Simulation summary

We ran r2SCAN with independent particles and HSE06's gap, at long wavelengths on tetragonal CuB2O4 (#122) (r2SCAN-optimized structure) and found that its refractive index (RI) is 1.77 and its birefringence δ is 0.0412. As measured, CuB2O4 (I-42d) has a refractive index of 1.75 (at 589 nm) and a size of the birefringence of 0.0031 (at 800 nm, 293 K, static birefringence at the 1.55 eV probe energy).
When 2H-SnS2 (at the r2SCAN+rVV10 geometry) is calculated with r2SCAN with spin-orbit coupling, by independent particles and with the shift to HSE06's gap, at 589 nm, the refractive index (RI) is 2.83 and the birefringence δ is 0.108. As measured, it has a refractive index of 2.72 (CdI2 type, single crystal, at 2100 nm, in the basal plane, 300 K, reflectivity) and a size of the birefringence of 0.69 (CdI2 type, single crystal, at 690 nm).
We ran RPBE on α-GaTe (remark: it relaxed far from the starting structure; of the electrons alone, at long wavelengths) and found that its refractive index (RI) is 2.49 and its birefringence δ is 1.01.
When trigonal BiTeI (#156) is calculated with DFT-r2SCAN (remark: of the electrons alone, at long wavelengths), the refractive index (RI) is 3.07 and the birefringence δ is 0.904.
We ran r2SCAN with spin-orbit coupling, by independent particles and with the shift to HSE06's gap, at 589 nm on cubic AgI (#216) (at the r2SCAN+rVV10 geometry) and found that its refractive index (RI) is 2.30 and its birefringence δ is 0.000. Experiment gives AgI (F-43m) a refractive index of 2.22 (sphalerite, at 589 nm). Experiment gives AgI (iodyrite, P63mc) a size of the birefringence of 0.01 (single crystal, at 589 nm).
We ran DFT-HSE06 on monoclinic TiMgLa2O6 (#14) (remark: of the electrons alone, at long wavelengths) and found that its refractive index (RI) is 2.11 and its birefringence δ is 0.0313.
When CsCl-type TlBr (Pm-3m) (on the r2SCAN+rVV10 structure) is calculated with DFT-r2SCAN (remark: of the electrons alone, at long wavelengths), the refractive index (RI) is 2.38 and the birefringence δ is 0.000. Experiment gives it a refractive index of 2.4 (298 K).
When Ca2InNbO6 (P21/c) is calculated with DFT-r2SCAN (remark: of the electrons alone, at long wavelengths), the refractive index (RI) is 2.09 and the birefringence δ is 0.0271.
When green phase CuEr2BaO5 is calculated with DFT (LDA) (remark: of the electrons alone, at long wavelengths), the refractive index (RI) is 2.94 and the birefringence δ is 1.01.
We ran r2SCAN with independent particles and G0W0's gap, at long wavelengths on rock-salt SrO (r2SCAN-optimized structure) and found that its refractive index (RI) is 1.78 and its birefringence δ is 0.000. In experiments on SrO (Fm-3m), the refractive index is 1.87 (average index).
When hexagonal Cs2W3O12Te (#173) is calculated with r2SCAN0 (remark: of the electrons alone, at long wavelengths), the refractive index (RI) is 1.92 and the birefringence δ is 0.126.
We ran HSEsol on cryolite (AlNa3F6) (remark: of the electrons alone, at long wavelengths) and found that its refractive index (RI) is 1.35 and its birefringence δ is 0.00162. As measured, it has a refractive index of 1.3389 (cryolite, at 589 nm, anisotropic crystal) and a size of the birefringence of 0.001 (cryolite, monoclinic, at 589 nm, maximum birefringence).
We ran DFT-PBEsol on green phase CuDy2BaO5 (remark: of the electrons alone, at long wavelengths) and found that its refractive index (RI) is 2.68 and its birefringence δ is 0.653.
When CdCl2-type NiCl2 is calculated with PBE+D3 (remark: D3 may have made this false; of the electrons alone, at long wavelengths), the refractive index (RI) is 2.29 and the birefringence δ is 0.430.
When tellurobismuthite (Bi2Te3) is calculated with DFT-PBE (remark: of the electrons alone, at long wavelengths), the refractive index (RI) is 4.91 and the birefringence δ is 1.31. Experiment gives Bi2Te3 (R-3m) a refractive index of 9.2.
We ran DFT-PBE on perovskite ZnKF3 (#221) (remark: of the electrons alone, at long wavelengths) and found that its refractive index (RI) is 1.54 and its birefringence δ is 0.000. As measured, it has a refractive index of 1.53 (at 589 nm).
We ran r2SCAN with independent particles and HSE06's gap, at 589 nm on Al2Be3Si6O18 beryl (r2SCAN-optimized structure) and found that its refractive index (RI) is 1.54 and its birefringence δ is 0.00275. As measured, Al2Be3Si6O18 (P6/mcc) has a refractive index of 1.57 (beryl, mean of principal indices) and a size of the birefringence of 0.006 (beryl, at 589 nm, uniaxial negative).
When gamma-CuI (#216) is calculated with r2SCANh (remark: of the electrons alone, at long wavelengths), the refractive index (RI) is 2.27 and the birefringence δ is 0.000. When it is measured, the refractive index is 2.346 (at 589 nm, 298 K).
When orthorhombic GeS is calculated with PBE0 (remark: of the electrons alone, at long wavelengths), the refractive index (RI) is 2.97 and the birefringence δ is 0.179. Experiment gives it a refractive index of 3.267 (at 589 nm).
We ran HSE06+D3 on hexagonal perovskite Nb4Ba5O15 (remark: of the electrons alone, at long wavelengths) and found that its refractive index (RI) is 2.10 and its birefringence δ is 0.117.
We ran RPBE on BaMgF4 (Cmc21) (remark: of the electrons alone, at long wavelengths) and found that its refractive index (RI) is 1.48 and its birefringence δ is 0.0372. In experiments on it, the refractive index is 1.4604 (single crystal, at 1064.2 nm, middle principal value, 298 K).
When Al2MgO4 spinel (#227) is calculated with DFT (LDA) (remark: of the electrons alone, at long wavelengths), the refractive index (RI) is 1.75 and the birefringence δ is 0.000. In experiments on it, the refractive index is 1.72 (cubic spinel, ceramic).
We ran RPBE on monoclinic CuCaP2O7 (#14) (remark: of the electrons alone, at long wavelengths) and found that its refractive index (RI) is 1.87 and its birefringence δ is 0.208.
When cubic Bi4Ge3O12 (#220) is calculated with HSE06+D3 (remark: of the electrons alone, at long wavelengths), the refractive index (RI) is 1.99 and the birefringence δ is 0.000. Experiment gives Bi4Ge3O12 (I-43d) a refractive index of 2.15 (undoped).
We ran PBE+D3 on 3C-SiC (remark: of the electrons alone, at long wavelengths) and found that its refractive index (RI) is 2.64 and its birefringence δ is 0.000. As measured, SiC (F-43m) has a refractive index of 2.65 (cubic, at 589 nm). As measured, SiC (α (4H or 6H)) has a size of the birefringence of 0.043 (single crystal, at 589 nm).
When monoclinic Mo2FeBi3O12 (#15) (at the r2SCAN+rVV10 geometry) is calculated with DFT-HSE06 (remark: on the structure from r²SCAN+rVV10, of the electrons alone, at long wavelengths), the refractive index (RI) is 2.28 and the birefringence δ is 0.0967.
We ran BLYP on Na2WO4 (Fd-3m) (remark: of the electrons alone, at long wavelengths) and found that its refractive index (RI) is 1.66 and its birefringence δ is 0.000. As measured, it has a refractive index of 1.679 (powder, at 589 nm, grain immersion).
When scheelite-type WBaO4 (r2SCAN-optimized structure) is calculated with r2SCAN with independent particles and HSE06's gap, at long wavelengths, the refractive index (RI) is 1.88 and the birefringence δ is 0.0206. Measurements on WBaO4 (I41/a) find a refractive index of 1.84 (tetragonal, at 1064 nm).
We ran HSE06+D3 on hedenbergite (FeCaSi2O6) (remark: of the electrons alone, at long wavelengths) and found that its refractive index (RI) is 1.74 and its birefringence δ is 0.0294. Measurements on it find a refractive index of 1.758 (powder, white light) and a size of the birefringence of 0.027 (hedenbergite, at 589 nm).
When stibiocolumbite (NbSbO4) is calculated with PBE0 (remark: of the electrons alone, at long wavelengths), the refractive index (RI) is 2.24 and the birefringence δ is 0.0414. In experiments on it, the refractive index is 2.46 (stibiocolumbite, at 589 nm, greatest principal value).
We ran PBE+D3 on zinc-blende CdTe (F-43m) (remark: of the electrons alone, at long wavelengths) and found that its refractive index (RI) is 2.96 and its birefringence δ is 0.000. Experimentally, it has a refractive index of 2.67 (infrared).
When monoclinic V2CaO6 (#12) is calculated with PBE0 (remark: it relaxed far from the starting structure; of the electrons alone, at long wavelengths), the refractive index (RI) is 1.81 and the birefringence δ is 0.177.